Measurements on GeAs2 (Pbam) find a band gap of 1.06 eV.
Q: What does r2SCAN+rVV10 give for GeAs2 in P-421m (no spin)?
A: The theoretical band gap is 1.0 eV.

Q: What does r2SCAN+U give for BaCuFeO₃ in Ima2?
A: The magnetic moment is 0.0 μB/atom.

Task: estimate the r2SCAN result for the (201̄) surface of Li₄C₃ in C2/m.
Answer: surface energy 0.7 J/m2

Measurements on GeTeS (α) find a density of 5.1 g/cm³.
Task: estimate the r2SCAN+rVV10 result for GeTeS in P2₁/c.
Answer: density 4.42 g/cm³, energy above competing phases 4 meV/atom and cohesive energy 3.43 eV/atom

Q: What does diffusion Monte Carlo on cohesion (with LDA's fixed nodes) give for SrScSiBO₆ in P2₁/c?
A: The cohesive energy by diffusion Monte Carlo is 6.54 eV per atom.

Task: estimate the r2SCAN+U+rVV10 result for NiSc₂SbO₆ in P1.
Answer: largest atomic moment 1.70 μB, magnetisation 0.00 T and lead of parallel spins over the best other order -9 meV per magnetic atom

Task: estimate the r2SCAN+rVV10 result for the (101̄) surface of Cs₈CrO₅(N₃)₃F in P1 (treated as non-magnetic) (remark: perhaps lowered by a distortion).
Answer: surface energy 0.2 J/m2

Task: estimate the r2SCAN result for TaMo₂GaB₄ in Pmmm.
Answer: volume 10 Å³/atom

Task: estimate the r2SCAN+U result for Mg7NiMn6O14 in R-3.
Answer: energy above competing phases 24 meV/atom

Task: estimate the r2SCAN result for Cs₂ZnSn in Cmcm.
Answer: volume 44 Å³/atom

Task: estimate the r2SCAN result for MgNpRuO6 in Cmm2.
Answer: density 7.23 g/cm³, energy above competing phases 18 meV/atom, cohesive energy 5.67 eV/atom and states at Fermi level 0.14 per eV per atom

Q: What does r2SCAN+rVV10 give for NbSeF₂ in P1̄?
A: The density is 4.75 g/cm³, the energy above competing phases is 29 meV/atom, the cohesive energy is 5.22 eV/atom and the states at Fermi level is 0.17 per eV per atom.

Task: estimate the r2SCAN+rVV10 result for LaHfNbO5 in P21.
Answer: density 7.78 g/cm³, energy above competing phases 28 meV/atom and cohesive energy 7.50 eV/atom

Q: What does r2SCAN give for Sc₃MoN₅ in P2/m?
A: The volume is 12 Å³/atom.

Task: estimate the HSE06 result for KBaAs in F4̄3m.
Answer: theoretical band gap 1.5 eV

Q: What does r2SCAN+rVV10 give for YRu₃P₄ in Pnnm?
A: The volume is 16 Å³/atom.

Task: estimate the r2SCAN+rVV10 result for the (110) surface of Fr₂Te in Fm3̄m.
Answer: surface energy 0.2 J/m2

Task: estimate the a test of r2SCAN+U's magnetic order (no splitting calculated) result for Ti2TaO6 in C2/m (remark: not an altermagnet).
Answer: mean altermagnetic splitting in HSE06 0.000 eV

Task: estimate the r2SCAN result for Ba₂OsC₂ in C2/m.
Answer: formation energy 0.0 eV/atom

Q: What does r2SCAN+U give for MnFeO₃ in P1̄?
A: The largest atomic moment is 3.88 μB, the magnetisation is 0.23 T and the lead of parallel spins over the best other order is -147 meV per magnetic atom.

Task: estimate the r2SCAN+rVV10 result for Ta₂VBi in P4/mmm.
Answer: formation energy 0.0 eV/atom

Task: estimate the r2SCAN+rVV10 result for BiTeS4 in P1.
Answer: volume 27 Å³/atom

Task: estimate the r2SCAN+rVV10 result for Au₂HgIn in Pmmn.
Answer: magnetic moment 0.0 μB/atom

Task: estimate the r2SCAN+rVV10 result for Zn₃TeSe₂O₄ in P2₁.
Answer: density 5.33 g/cm³, energy above competing phases 72 meV/atom and cohesive energy 3.55 eV/atom

Q: What does r2SCAN+U give for HfV2O5 in Cc?
A: The formation energy is -3.0 eV/atom.

Task: estimate the r2SCAN+rVV10 result for ZnFeAuSe₃ in P2₁.
Answer: largest atomic moment 3.45 μB, magnetisation 0.00 T and lead of parallel spins over the best other order -285 meV per magnetic atom

Experimentally, Rh2O3 (R-3c) has a band gap of 1.4 eV (I).
Q: What does r2SCAN give for Rh2O3 in R-3c?
A: The theoretical band gap is 1.0 eV.

Q: What does r2SCAN give for Nb3Ga2 in P4/mbm?
A: The formation energy is -0.4 eV/atom.

Task: estimate the r2SCAN result for Nb₃Mn₃ZnSi₂ in P6̄2c.
Answer: formation energy -0.4 eV/atom

Q: What does r2SCAN+rVV10 give for InMoO₆ in P1̄ (remark: the magnetic order is undecided)?
A: The largest atomic moment is 0.57 μB, the magnetisation is 0.05 T and the lead of parallel spins over the best other order is 0.0 meV per magnetic atom.

Q: What does r2SCAN give for HfZn in Pm3̄m (treated as non-magnetic)?
A: The theoretical band gap is 0.0 eV.

Task: estimate the r2SCAN result for the (201̄) surface of SrCaFeNbO₆ in C2/c.
Answer: surface energy 1.3 J/m2